Benchmark for C10H12Cl2CuN4O2 (P-1)

Volume: calculated: r²SCAN+rVV10 9.85 Å³/atom; rVV10 10.08 Å³/atom; r²SCAN+D3(BJ) 9.986 Å³/atom | expt.: 10.40 Å³/atom (123 K, diffraction)